Calculated properties

compound, symmetry, case, method, remark, result, measured
GeMoS2Se2, Cm, -, rev-vdW-DF2, -, Ge-site bond length averaged over the 6 nearest neighbours 2.667 angstrom, -
cubic Fe2P (diiron phosphide), No. 225, -, DFT (PBE), -, atomic volume 12.0 Å³/atom, "Fe2P (P-62m): volume 11.42 Å³/atom (85 K, diffraction)"
monoclinic PtVTe4, No. 12, -, vdW-DF2, doubtful: it includes the strain energy of another functional's geometry, formation energy from the elements -0.05 eV per atom, -
orthorhombic Nb2TaC3, No. 71, -, MACE-MPA-0 (machine-learned potential), without LO-TO splitting, highest-frequency Γ mode without LO–TO splitting 627 cm-1, -
cubic Mn2ZnSe4, No. 227, -, DFT (PBE), -, crystal density 5.358 g/cm^3; nearest-neighbor distance averaged over all atoms 2.507 angstrom; cell length a 10.68 angstrom; Se-site bond length averaged over the 4 nearest neighbours 2.552 angstrom, a = 10.9 Å (spinel)
monoclinic NbTaC2, No. 8, -, PET-MAD-S 1.6 (machine-learned potential), -, formation energy from the elements -0.72 eV per atom, -
α-tin, No. 227, +1.6% uniaxial strain along [001], DFT (PBEsol), -, mean density of states in a window of roughly ±0.2 eV centred on EF 0.069 states/eV per atom; strain energy 1.071 meV atom⁻¹; uniaxial stress (tension positive) 0.636 GPa, -
orthorhombic Al4AsSb3, No. 65, at 6 GPa, LAK, -, computed Eg 0.00 eV, -
rhombohedral CrAgSSe, No. 160, +1.5% uniaxial strain along [0001], DFT (PBEsol), -, total magnetic moment per atom 0.75 μB/atom, -
monoclinic Ni6Pt7Co, No. 12, +1.5% uniaxial strain along [001], DFT-LDA, -, computed Eg 0.00 eV, -
tetragonal MgCuNaTe2, No. 115, -, DFT (PBEsol), -, directionally averaged hole effective mass (harmonic mean) 0.346 m₀; elastic constant C11 67.70 GPa; elastic constant C12 19.28 GPa; elastic constant C13 28.25 GPa; elastic constant C33 65.98 GPa, -
trigonal Hg2STe, No. 156, -, r2SCAN meta-GGA, -, GH 12.99 GPa; Young's modulus (Voigt–Reuss–Hill average) 35.56 GPa; elastic constant C11 62.28 GPa; elastic constant C12 37.68 GPa; elastic constant C13 32.71 GPa; elastic constant C33 76.76 GPa, -